Computed values

formula; symmetry; system; theory; remark; result; experiment
V2CSb; P63/mmc, No. 194; -; PET-OMat-S (machine-learned potential); -; energy of formation -0.33 eV per atom; -
CuNiPtSc; Pmmm, No. 47; -; DFT (r2SCAN); -; "lattice constant a 3.684 Å; lattice constant b 3.862 Å; lattice constant c 3.921 Å; density 10.78 g/cm³; mean distance to the nearest neighbour 2.669 Å"; -
LuAcTe3; Cmcm, No. 63; -; HISS; -; "theoretical smallest direct gap 1.567 eV; hole mass (harmonic mean over directions) 0.345 m_e; shear modulus (Hill average) 26.16 GPa; Young's modulus (Hill average) 67.18 GPa; Poisson's ratio (Hill average) 0.284; longitudinal speed of sound in a polycrystal 3.383 km/s"; -
InAuNi; Imma, No. 74; -; TM; -; density of states within about 0.2 eV of the Fermi level 0.483 states/eV per atom; -
Li2KAs; Pmmn, No. 59; -; DFT (LDA); -; energy of formation -0.63 eV per atom; -
KGaC2O6; R-3; -; SevenNet-0 (machine-learned potential); without LO-TO splitting; top optical phonon 1353 cm⁻¹; -
ordered Cd0.6Zn0.4Te; I-4m2, No. 119; -; DFT-PBEsol; -; elastic Debye temperature 181.3 K; -
hexagonal zirconium monoxide; P-62m, No. 189; -; HSE03; -; theoretical band gap 0.00 eV; -
MoRu4Nb3; P4/mmm, No. 123; -; PET-OMat-S (machine-learned potential); without LO-TO splitting; top optical phonon 207 cm⁻¹; -
MgSnP2; I-42d; -; r2SCAN+D3(BJ)-ATM; without LO-TO splitting; top optical phonon 371 cm⁻¹; -
Hf2TaCN; R3m; on the lattice of Hf2ZrCN; hybrid DFT (HSE06); -; density of states within about 0.2 eV of the Fermi level 0.185 states/eV per atom; -
GaNb2P; R-3m, No. 166; keeping the Zr2GaP lattice; hybrid DFT (HSE06); without LO-TO splitting; top optical phonon 371 cm⁻¹; -
WZnS4; C2/c, No. 15; -; r2SCAN+rVV10; -; volume 21.7 Å³ per atom; -
W2LaGe2C; P4/mmm, No. 123; -; HISS+SOC; -; volume 16.7 Å³ per atom; -
AlCu4Hf; F-43m, No. 216; -; MACE-MPA-0 (machine-learned potential); -; volume 13.6 Å³ per atom; -
Cd2Zn3Te5; I-4m2; +1.2% shear strain between [100] and [001]; hybrid DFT (HSE06); -; theoretical band gap 1.78 eV; "Cd0.4Zn0.6Te (alloy, zinc blende, F-43m): optical gap 1.7 eV (film, direct; thermally evaporated, annealed at 400 C in Ar, UV-VIS-NIR spectroscopy)"
Y3NiLi2Al3; P-62m; -; TM; -; theoretical band gap 0.00 eV; -
NiCeAs; P63/mmc, No. 194; -; DFT-PBEsol; -; volume 18.5 Å³ per atom; -
scheelite scandium vanadate; -; biaxial ε_∥ = +1.5%, (001) plane; vdW-DF2; -; volume 11.4 Å³ per atom; unstrained ScVO4 (I41/amd): volume 11.72 Å³/atom (diffraction)
RuPdF6; R-3, No. 148; -; DFT-PBEsol; -; energy of formation -1.47 eV per atom; -
GaSc2N3; I4/mmm, No. 139; (001) in-plane biaxial strain of +2%, no out-of-plane cell relaxation; GLLB-SC; -; theoretical smallest direct gap 2.091 eV; -
Pd3ScAl2; P4/mmm, No. 123; -; WC; -; volume 15.2 Å³ per atom; -
ordered CaLaAgSe0.5S2.5; Cm, No. 8; -; DFT-PBEsol; -; elastic Debye temperature 262.3 K; -
SnIrCa; P4/nmm, No. 129; biaxial ε_∥ = -1.5%, (001) plane; DFT (r2SCAN); -; lowest optical phonon at the zone centre (negative if imaginary) 89.80 cm⁻¹; -